First-principles data

At the PBE level, BaBF4I [F-43m] (on the lattice of SrBF4I) shows a lowest zone-center optical phonon frequency (negative if imaginary) of 52.79 1/cm.
At the AM05 level, AuCuZn2Si2 [F222] shows a computed Eg of 0.00 eV.
At the LDA level, PtSn [Pm-3m] shows a C44 of 14.53 GPa, an isotropic Poisson ratio (VRH) of 0.459, a speed of sound (longitudinal, polycrystalline) of 3.518 km/s, a transverse wave speed cT in a polycrystalline solid of 0.974 km/s and a Debye characteristic temperature from elastic data of 126.1 K.
According to r2SCAN+D3(BJ), AlPS4 [P-42c] has a formation energy per atom of -0.76 eV/atom.
At the rSCAN level, ordered Zn0.5Cd0.5Al2O4 [F-43m] shows a computed smallest direct gap of 3.909 eV.
At the PBE level, ordered Hf0.5Ti0.5O2 [P2/c] (+1% uniaxial strain along [001], other dimensions held) (remark: doubtful: the differences between the cells may be largely numerical noise or rounding) shows an electron band mass of 3.24 m_e.
Measurements on unstrained YCo5 (P6/mmm) find a volume of 14.06 Å³/atom (diffraction). According to PBE, YCo5 [P6/mmm] (-1.5% biaxial strain in the (10-10) plane) has a V/N of 13.6 Å3/atom.
At the PBEsol level, ordered Sc0.5Al0.5N [C2/m] (-1.6% biaxial strain in the (010) plane) shows a longest N–neighbour distance in the first coordination sphere of 2.207 Å and a strain along the (010) plane normal of 0.725 %.
When unstrained CuGaO2 (rhombohedral delafossite, R-3m) is measured, the highest zone-centre phonon is 729 cm⁻¹ (Raman spectroscopy). At the WC level, 2H delafossite CuGaO2 (-1.5% biaxial strain in the (0001) plane) (remark: without LO-TO splitting) shows a highest Γ-point phonon frequency of 761 1/cm.
At the PBEsol level, InSc2BN4 [Cm] (-0.75% biaxial strain in the (010) plane) shows a lowest zone-center optical phonon frequency (negative if imaginary) of -465.1 1/cm.
At the PBE level, ScTl3C3 [P6_3/mmc] (remark: without LO-TO splitting) shows a highest Γ-point phonon frequency of 524 1/cm.
According to PBEsol, In2AlN2As [P3m1] has a D_calc of 5.909 g cm⁻³, an avg. NN distance rNN of 2.101 Å, an a of 3.203 Å, a cell parameter along the c axis of 11.37 Å and a N-site bond length averaged over the 4 nearest neighbours of 2.018 Å.
According to PBEsol, CoNi3Al4 [P4/mmm] (at 1.5 GPa) has a V/N of 11.5 Å3/atom.
At the PBEsol level, Bi2O2Te [I4/mmm] shows a lowest zone-center optical phonon frequency (negative if imaginary) of 54.75 1/cm.
At the GFN1-xTB (tight binding) level, 3C-SiC [F-43m] (+2% biaxial strain in the (001) plane) shows a total energy per atom referenced to zero strain of 9.586 meV atom⁻¹ and a direction-averaged in-plane stress σip (positive for tension) of 6.724 GPa.
According to MACE-MPA-0 (machine-learned potential), PtCoSi [P3m1] has a Voigt–Reuss–Hill shear modulus of 57.82 GPa, a VRH-averaged elastic modulus E of 157.4 GPa, a C11 of 309.8 GPa, a C12 of 194.3 GPa, a C13 of 157.8 GPa and a C33 of 179.4 GPa.
According to LDA, hcp La [P6_3/mmc] (+1.6% biaxial strain in the (0001) plane) has a mean density of states in a window of roughly ±0.2 eV centred on EF of 1.795 states/eV per atom, an average electron speed at the Fermi level of 3.812 10⁵ m/s and a direction-averaged in-plane stress σip (positive for tension) of 0.677 GPa.
At the PBE level, Li2PbSb2O7 [I4/mmm] shows a formation energy per atom of -1.29 eV/atom.
According to MACE-MPA-0 (machine-learned potential), ordered Hf0.5Zr0.25Ti0.25N [P2/m] (+1% biaxial strain in the (100) plane) has a total energy per atom referenced to zero strain of 3.166 meV atom⁻¹ and a direction-averaged in-plane stress σip (positive for tension) of 4.430 GPa.
According to r2SCAN, KAu3S2 [C2/m] (remark: doubtful: it includes the strain energy of another functional's geometry) has a formation energy per atom of -0.38 eV/atom.
According to PET-OMAD-S (machine-learned potential), Ga2CS [P3m1] has a formation energy per atom of -0.06 eV/atom.
Measurements on MnZn (Pm-3m) find a volume of 14.47 Å³/atom (diffraction). At the PBEsol level, MnZn [Pm-3m] shows a V/N of 12.7 Å3/atom.
In the lab, CoSi2 (Fm-3m) shows a volume of 12.87 Å³/atom (diffraction). According to r2SCAN, fluorite-type CoSi2 [Fm-3m] has a V/N of 12.5 Å3/atom.
At the PBE+U level, Eu2Pd4Bi5 [P2_1/m] shows a total magnetic moment per atom of 1.29 μB/atom.